First-principles data

[MACE-MPA-0 (machine-learned potential)] lanthanum nickel silicide La3Ni2Si3 (Cmcm, orthorhombic) (remark: without LO-TO splitting): top zone-centre optical mode = 348 1/cm
[rev-vdW-DF2] pyrite-type LiO2, (001) surface plane, film 7.2 angstroms in thickness: DOS near EF (about ±0.2 eV) = 0.979 states/eV per atom
[r2SCAN+rVV10+SOC] magnesium indium arsenide MgIn2As2 (P6_3/mmc, hexagonal) (remark: doubtful: it includes the strain energy of another functional's geometry): enthalpy of formation = -0.4 eV per atom
[HSE06] cesium lead bromide CsPbBr3 (Cmcm, orthorhombic), (100) surface plane, film 4.5 angstroms in thickness: calculated minimum direct energy gap = 3.865 eV
[r2SCAN] palladium copper germanide Pd6Cu5Ge (Cmmm, orthorhombic), (010) surface plane, film 18.9 angstroms in thickness: ⟨dNN⟩ = 2.550 Å, z_max − z_min of the slab's atomic positions = 17.18 Å, closest atom–atom distance = 2.495 Å
[PET-OMat-S (machine-learned potential)] MgLaIr2Ge2 (P-3m1), Ca substituting for La, 1 in 6: substitution energy = 0.9 eV
[SCAN+rVV10] Sc2TiSnN (P4/mmm), Fe substituting for Sn, 12.5% Fe (remark: doubtful): net spin magnetic moment per cell = 2.006 μB
[PBEsol] LiAgAl2Se4 (I-4): volume per atom = 23 Å³/atom
[optB88-vdW] HP2-SiS2 (P21/c), Ir substituting for Si (site 1 of 3), 1 in 12: calculated HOMO-LUMO gap = 0.276 eV
[PBEsol] zirconium gallium tin nitride Zr4GaSnN2 (P-6m2, hexagonal), neutral Zr-on-Ga antisite defect (Zr_Ga), cell size N_atoms = 32: DOS near EF (about ±0.4 eV) = 0.461 states/eV per atom
[Hartree-Fock] NaGeP (R3m, rhombohedral), Na-site Li (Li_Na), 1 of 16 replaced: calculated maximum gap around the Fermi energy = 6.202 eV, calculated HOMO-LUMO gap = 6.202 eV
[r2SCAN] SnGe (P63/mmc): DOS near EF (about ±0.2 eV) = 0.020 states/eV per atom
[r2SCAN] Hf-Ir-Sn compound HfIrSn (F-43m, cubic), (110) surface plane, film 4.5 angstroms in thickness: ⟨dNN⟩ = 2.578 Å, z_max − z_min of the slab's atomic positions = 2.690 Å, closest atom–atom distance = 2.467 Å
[PBEsol] barium rhenium fluoride BaReF6 (R-3m, rhombohedral), (11-20) surface plane, film 11.2 angstroms in thickness: net magnetization = 0.4 μB per atom
[PET-OMAD-S (machine-learned potential)] Ru-Rh-Pt compound RuRh2Pt6 (C2/m, monoclinic), neutral Pt vacancy defect (Vac_Pt) (next to 6 Pt, 5 Rh and 1 Ru), 36-site supercell, all Δμ = 0 relative to the elemental phases: defect formation enthalpy ΔHf = 1.5 eV
[AM05] scheelite-type MoBaO4: calculated maximum gap around the Fermi energy = 4.210 eV, calculated HOMO-LUMO gap = 4.210 eV; vs experimental value: optical gap = 4.43 eV (at an unstated temperature, by optical absorption, on a single crystal)